Simulation summary

Li2CaGeO4 (I-42m) was studied in DFT (r2SCAN), where its volume per atom equals 10.8 Å³ per atom. As measured, it has a volume of 10.89 Å³/atom (diffraction).
B(OMe)(NMe2)2, 400 °C was studied in PySCF (B3LYP, small basis), where its TS energy on the oxide surface equals 0.61 eV, its energy of reaction on the oxide equals -0.62 eV, its log10 of the oxide selectivity equals 3.65, its log10 of the saturation exposure for the hole, in Pa·s equals 7.18 and its log10 of the fractional coverage of the slower surface equals -3.17.
A H interstitial (H_{i}) in Ru2B3 (#194) was studied in DFT (r2SCAN), where its interstitial hydrogen binding energy equals -1.30 eV, its partial atomic volume of a single added H atom equals 3.5 Å3 and its net cell magnetic moment change ΔM for one added H atom equals 0.00 μ_B.
GaSe with N impurities at 10^16.5 cm⁻³, grown at 900 °C under conditions corresponding to 1 on a scale from anion-poor (0) to anion-rich (1) was studied in VASP (PBEsol with hybrid band edges), where its base-10 logarithm of the hole concentration per cm³ equals 12.14, its acceptor ionization energy equals 0.365 eV and its dopant supersaturation equals 0.359 eV.
Within r2SCAN+rVV10, LiAlTiO4 (#91) is found to have a net magnetization of 0.00 Bohr magnetons per atom.
Within DFT (r2SCAN), Ca3SbN (#221) is found to have a calculated density of 3.74 g/cm3, an energy relative to competing phases of -130 meV atom⁻¹ and an energy of cohesion of 4.02 eV atom⁻¹.
BaInAlTe4 (P4/nbm) was studied in the study of doping limits (r2SCAN+rVV10, against HSE06's band edges), where its p-type doping limit relative to the valence band maximum equals 0.18 eV and its E_C − E_F at the n-type doping limit equals -0.21 eV.
ScGeSbO6 (#149) was studied in DFT (r2SCAN), where its calculated density equals 5.58 g/cm3 and its energy of cohesion equals 5.34 eV atom⁻¹.
Ti3Al2N2 (#166) was studied in r2SCAN+rVV10, where its heat of formation equals -1.30 eV atom⁻¹.
Within r2SCAN+rVV10 with independent particles and HSE06's gap, where absorption reaches 1 per μm, Cd(IO3)2 (#15) (gap: HSE06, wavelength: 589, thickness: 500) (remark: by direct transitions alone, 0.46 eV above the indirect gap) is found to have a photon energy at α = 1 × 10⁴ cm⁻¹ of 4.37 eV.
Li4Be2CO2 (R-3m) was studied in DFT (r2SCAN), where its heat of formation equals -1.27 eV atom⁻¹.
Within HSE06+D3, ZrNCl (#166) is found to have a heat of formation of -2.07 eV atom⁻¹.
BaAgSb (#194) was studied in r2SCAN+rVV10, where its calculated bandgap equals 0.26 eV.
The (0001) surface plane of KPd2Ag (#166) was studied in DFT (r2SCAN), where its surface energy per unit area equals 0.64 J/m².
MgZnSe2 (#33) was studied in r2SCAN+rVV10, where its calculated density equals 4.24 g/cm3, its energy relative to competing phases equals 24 meV atom⁻¹ and its energy of cohesion equals 3.35 eV atom⁻¹.
The (001) surface plane of ZrSnTe (#129) was studied in DFT (r2SCAN), where its surface energy per unit area equals 0.36 J/m².
SrMgP2O7 (C2/c) was studied in r2SCAN+rVV10, where its calculated density equals 3.10 g/cm3, its energy relative to competing phases equals 80 meV atom⁻¹ and its energy of cohesion equals 5.67 eV atom⁻¹.
Within r2SCAN+U, scaled to measurement, RbCdPO4 (#173) is found to have a photoluminescence (PL) emission energy of divalent manganese from r2SCAN with a Hubbard U correction of 2.35 eV.
MgGaAlTe4 (#82) was studied in r2SCAN+rVV10, where its calculated density equals 4.68 g/cm3, its energy relative to competing phases equals 0 meV atom⁻¹ and its energy of cohesion equals 3.29 eV atom⁻¹.
Within r2SCAN+rVV10, TlBiF8 (#1) is found to have a net magnetization of 0.00 Bohr magnetons per atom.
Within r2SCAN+rVV10, YCuOSe (P4/nmm) is found to have a volume per atom of 16.2 Å³ per atom.
TiPt3 (#139) was studied in DFT (PBE), where its calculated density equals 17.07 g/cm3, its energy relative to competing phases equals 13 meV atom⁻¹, its energy of cohesion equals 6.32 eV atom⁻¹ and its DOS(E_F) equals 0.46 per eV per atom.
Within r2SCAN+rVV10, Cd(OH)2·H2O (#11) is found to have a calculated density of 3.92 g/cm3, an energy relative to competing phases of 7 meV atom⁻¹ and an energy of cohesion of 3.54 eV atom⁻¹.
Within PBEsol with the dimer method, GaN (Cd knock-on, strain −2.5%) is found to have an activation energy E_a for return to the lattice site of 0.523 eV.